Benchmark for NaBa4B10O18BrF2 (P21/c)

### Volume
| source | value | notes |
|---|---|---|
| r2SCAN | 12.39 Å³/atom | calculated |
| lab | 12.35 Å³/atom | 296 K, diffraction |